Calculated properties

Formula	Space group	Functional	Average volume per atom [Å3/atom]	expt.
Al3In5O12	Imm2	r2SCAN	11.7	-
Mg4ZrTiO8	P-1	r2SCAN	12.2	-
In2GaP3	P-4m2	r2SCAN+rVV10	23.6	-
CaTiPbO5	P-1	r2SCAN	13.0	-
SrAsP2	Cm	PBEsol	22.3	-
Mn2Fe10Pt2CoNi	Imm2	r2SCAN	12.5	-
Hg3ZnTe4	R3m	Stillinger-Weber (force field)	32.2	-
lead(IV) sulfide (PbS2)	Pnnm	MACE-MPA-0 (machine-learned potential)	28.5	-
Cd4S3Te	Cm	r2SCAN+rVV10	27.2	-
Ti2VPd	Ama2	r2SCAN	15.1	-
VWGe4	P4/mmm	PBEsol	14.6	-
NiPd7Cu2Ag2	P1	PBEsol	14.1	-
HfZr3Co4Ni4In4	P-43m	HSE06	15.7	-
Be2HgZnSe4	Cm	HSE06	21.4	-
Mg2CdHgSe4	I-4	WC	27.6	-
rubidium hexafluorobromate (RbBrF6)	R-3m	PBEsol	16.8	-
BaAu2SnSe3S	P1	PET-OMat-S (machine-learned potential)	30.0	-
Ba3SrCd4Sb4Br4	Pm	PET-MAD-S 1.6 (machine-learned potential)	34.4	-
RbLi2AsCl6	R-3	SevenNet-l3i5+D3(BJ) (machine-learned potential)	26.6	-
Pd2In3	P-3m1	PBEsol	19.5	-
TiPdNiGa	F-43m	r2SCAN	13.8	-
cubic perovskite cesium cadmium bromide	-	PET-OMAD-S (machine-learned potential)	33.0	volume = 30.28 Å³/atom (diffraction)
Ba3PbV2O8	Amm2	r2SCAN	14.8	-
Sr3PdAl3Ge2	P-62m	HSE06	23.0	-